{"formula": "NbO6Pb2Zr", "sg": "#123", "xc": "LDA", "V/N [Å³/atom]": 13}
{"formula": "MoAl5", "sg": "P6322", "measured": "volume 15.43 Å³/atom (diffraction)", "xc": "optB86b-vdW", "V/N [Å³/atom]": 15}
{"formula": "AsLuSb", "sg": "#5", "case": "uniaxial strain ε = -3% along [010]", "xc": "PET-OMat-S (machine-learned potential)", "V/N [Å³/atom]": 24}
{"formula": "MoO6Te", "sg": "#31", "xc": "rev-vdW-DF2", "V/N [Å³/atom]": 12}
{"formula": "Hf5S6Se4", "sg": "P3m1", "case": "-1% biaxial strain in the (0001) plane", "xc": "SevenNet-0+D3(BJ) (machine-learned potential)", "V/N [Å³/atom]": 22}
{"formula": "AuInSe2", "sg": "I4/mcm", "xc": "RPBE", "V/N [Å³/atom]": 25}
{"formula": "O3Sb2", "sg": "#164", "measured": "O3Sb2 (Fd-3m): volume 17.34 Å³/atom (diffraction)", "xc": "PBE", "V/N [Å³/atom]": 14}
{"formula": "cubic perovskite GaLaO3", "measured": "GaLaO3 (Pnma): volume 11.74 Å³/atom (diffraction)", "xc": "r2SCAN", "V/N [Å³/atom]": 12}
{"formula": "FeS2Se2Ti2", "sg": "#12", "case": "pressurized to 5 GPa", "xc": "GFN1-xTB (tight binding)", "remark": "doubtful: it relaxed to a cell whose proportions differ from the given one's by over 8%", "V/N [Å³/atom]": 15}
{"formula": "Ga3Li3NbO8", "sg": "#166", "xc": "PBE", "V/N [Å³/atom]": 11}
{"formula": "cubic BaO4S", "measured": "BaO4S (Pnma): volume 14.45 Å³/atom (diffraction)", "xc": "MACE-MPA-0 (machine-learned potential)", "V/N [Å³/atom]": 17}
{"formula": "BaGe", "sg": "#63", "case": "uniaxial strain ε = -2% along [001]", "measured": "unstrained BaGe (Cmcm): volume 32.45 Å³/atom (diffraction)", "xc": "PBEsol", "V/N [Å³/atom]": 32}